Within TM, Li2Cu3Ni3 in Fmmm (remark: doubtful: the cell and its end members may not have kept one structure) is found to have an energy of mixing from LiCu3 and LiNi3 in the Pm-3m structure of 15.26 meV/atom. Within r2SCAN meta-GGA, AgNO3 in R-3c (strained +3% in shear between [0001] and [11-20]) is found to have a lowest optical phonon at the zone centre (negative if imaginary) of -46.93 cm⁻¹, a mean electronic relative permittivity of 3.477 and a long-wavelength refractive index (mean over directions) of 1.865. Experiment gives unstrained AgNO3 (Pbca) a refractive index of 1.729 (at 589 nm). Hf4SnPN2 in P-6m2 was studied in MACE-MPA-0 (machine-learned potential), where its volume equals 15.7 Å³ per atom. Within PET-OMat-S (machine-learned potential), YGaN2 in P3m1 is found to have a lowest optical phonon at the zone centre (negative if imaginary) of 116.0 cm⁻¹. Within DFT-LDA, CdGa2Te4 in R-3m is found to have a density of states within about 0.2 eV of the Fermi level of 0.249 states/eV per atom. Within HSE06 hybrid DFT, WZ InP is found to have a theoretical band gap of 1.44 eV. In experiments on InP (P63mc), the band gap is 1.42 eV (nanostructure, 300 K, photoluminescence). Within BEEF-vdW, Ru5Pt in P-62m is found to have an energy of formation of 0.01 eV per atom. Cs2Zn2AsSb in P-6m2 was studied in mBJ, where its mean electron mass equals 0.12 electron masses. OsHBr6 in C2/m (2 GPa) was studied in rVV10, where its net moment equals 0.00 μB per atom. Within DFT (PBEsol), In6P4SbAs in Cm is found to have a volume of 27.3 Å³ per atom. BaSrI2Cl2 in R3m was studied in HSE06 hybrid DFT, where its volume equals 38.8 Å³ per atom. B4CO4 in I-4 was studied in DFT (PBEsol) (remark: doubtful: two programs disagree under PBEsol), where its lattice thermal conductivity along the c axis at 300 K equals 148.2 W/(m K).